We ran PET-OMat-S (machine-learned potential) on Sc8Si3C3 (space group C2) and found that its mean atomic volume is 17 Å^3/atom.

We ran LDA on SnAuRuTi (space group I-4m2) and found that its D(E) averaged from about 0.2 eV below to about 0.2 eV above E_F is 0.858 states/eV per atom and its mean Fermi speed is 2.416 10⁵ m/s.

We ran PBEsol on Ga4AlAs5 (space group I-4) and found that its Γ-point frequency of the computational cell's topmost phonon branch is 344.6 1/cm.

We ran HSE06 on hcp aluminum (under uniaxial strain of -1.6% in the [0001] direction) and found that its mean atomic volume is 16 Å^3/atom. In experiments on unstrained Al (Fm-3m), the volume is 16.41 Å³/atom (diffraction).

When Sc2SiGeO7 (space group Cm) is calculated with rigid-ion Morse (force field), the mean atomic volume is 12 Å^3/atom.

We ran r²SCAN on Al₄PtRh₃ (space group P4/mmm) and found that its ΔH_f is -1.1 eV per atom.

We ran HSE06 on Sn₃Si₂Ge (space group Imm2) and found that its mean atomic volume is 27 Å^3/atom.

When As₂Te₅ (space group C2/m) is calculated with rVV10 (remark: without LO-TO splitting), the maximum zone-center phonon frequency (no LO-TO splitting) is 184 1/cm.

When Sc₂CH₂ (space group P-3m1) is calculated with PBEsol (remark: without LO-TO splitting), the maximum zone-center phonon frequency (no LO-TO splitting) is 1145 1/cm.

When VNbMgO₂F₈ (space group Cm) is calculated with BEEF-vdW, the mean atomic volume is 16 Å^3/atom.

We ran PBEsol+SOC on delta-SnAu (space group P6₃/mmc) (under biaxial strain of +1.2% in the (0001) plane) and found that its theoretical electronic band gap is 0.0 eV. In experiments on unstrained SnAu (B8_1, P63/mmc), the band gap is 0 eV (a metal, no gap).

We ran r²SCAN on PdSr₂TeO₆ (space group C2/m) and found that its ΔH_f is -2.0 eV per atom.